Calculated properties

DFT (PBEsol) predicts that AuAg6 in R-3m (at 2.5 GPa) has a computed band gap of 0.0 eV.

r²SCAN+D3(BJ) gives trigonal SSb in #164 a computed band gap of 0.0 eV.

HSE06 hybrid DFT predicts that monoclinic AgGaSe₄Zn₂ in #6 has a computed band gap of 0.6 eV.

vdW-DF3-opt1 gives hexagonal OTi in #189 (+1.5% isotropic strain within the (0001) plane) a computed band gap of 0.0 eV.

r2SCAN meta-GGA predicts that trigonal Hf₃N₆RuTa₂ in #156 has a computed band gap of 0.0 eV.

r2SCAN meta-GGA gives tetragonal MgMnSe₂ in #123 (under an applied pressure of 2.5 GPa) (remark: not the ground state) a computed band gap of 0.0 eV.

HSEsol gives tetragonal HgSeSn₄Te₄ in #107 a computed band gap of 0.0 eV.

HSE06@PBE predicts that monoclinic Bi₂Cl₈Hg₃S₂ in #12 (-0.8% isotropic strain within the (100) plane) has a computed band gap of 4.0 eV. Measurements on unstrained Bi2Cl8Hg3S2 (C2/m) find an optical gap of 3.26 eV (at an unstated temperature, by optical measurement).

r²SCAN0 gives trigonal ordered Ga₀.₈₇₅Al₀.₁₂₅S in #156 (ε_biax = +2% in the (0001) plane, all other strains zero) a computed band gap of 3.1 eV.

GLLB-SC gives tetragonal Ir₅P₅Ta₄ in #82 (under an applied pressure of 4 GPa) a computed band gap of 1.6 eV.

HSE06 hybrid DFT gives monoclinic AlO₄W in #12 (+3% isotropic strain within the (100) plane) a computed band gap of 2.2 eV.

DFT-LDA gives hexagonal BaNiO₃ in #186 (-1% isotropic strain within the (10-10) plane) a computed band gap of 0.9 eV.

mBEEF gives rhombohedral Fe₃Sn₂ in #166 (under an applied pressure of 4.5 GPa) a computed band gap of 0.0 eV.

HSE06 hybrid DFT predicts that triclinic F₆MnTi in #2 (ε_biax = -3% in the (010) plane, all other strains zero) has a computed band gap of 3.3 eV.

TASK predicts that HfSn2SSe5 in P3m1 (+1.5% uniaxial strain along [1-100], other dimensions held) has a computed band gap of 1.4 eV.

HSE06 hybrid DFT gives tetragonal AsCsNa₂O₄ in #121 a computed band gap of 5.2 eV.

BLYP predicts that trigonal CdMg₂S₄Zn in #156 (P3m1-ordered, unlike-pair fraction 20%) has a computed band gap of 1.9 eV.

MN12-SX predicts that cubic Cu₃Ge in #221 has a computed band gap of 0.0 eV.

DFT-LDA gives Al2TaC2 in Immm (at 4.5 GPa) a computed band gap of 0.0 eV.

r²SCAN+rVV10 predicts that C14H14N4Se4 in P-1 (remark: doubtful: the gap is so narrow that the bands may be crossed or inverted) has a computed band gap of 0.1 eV.

optB88-vdW predicts that tetragonal F₂Na₄SrTe₂ in #123 (under an applied pressure of 2 GPa) (remark: doubtful: the gap is so narrow that the bands may be crossed or inverted) has a computed band gap of 0.1 eV.

HSE06 hybrid DFT predicts that tetragonal Ba₄ISbTe₂ in #139 has a computed band gap of 1.2 eV.

HSE06 hybrid DFT predicts that Ta4CoNi in F222 has a computed band gap of 0.0 eV.

r2SCAN meta-GGA predicts that hexagonal AlRu₃SnY in #194 (ε_biax = +3.6% in the (0001) plane, all other strains zero) has a computed band gap of 0.0 eV.

MGGAC predicts that tetragonal Ge₂NiPd₂W in #115 (under an applied pressure of 12 GPa) has a computed band gap of 0.0 eV.

DD-PBE0 predicts that rhombohedral CaHMgP in #166 (-1% isotropic strain within the (0001) plane) has a computed band gap of 2.1 eV.

optB88-vdW gives monoclinic Mo₃Nb₂Se₁₀ in #8 (-1.2% isotropic strain within the (001) plane) a computed band gap of 0.0 eV.

DFT-LDA predicts that Fe2Ni in P-3m1 (-2% biaxial strain in the (11-20) plane) has a computed band gap of 0.0 eV.

PBEsol+DMFT predicts that tetragonal Al₃CoCu₂ in #123 has a computed band gap of 0.0 eV.

evGW0@PBEsol gives orthorhombic CdCu₂Se₄Si in #31 a computed band gap of 1.2 eV.

evGW0@r²SCAN predicts that MgZnGa2Al2O8 in Imm2 (-1% biaxial strain in the (001) plane) has a computed band gap of 6.4 eV.

r2SCAN meta-GGA predicts that rhombohedral CsLaOTe in #160 has a computed band gap of 1.1 eV.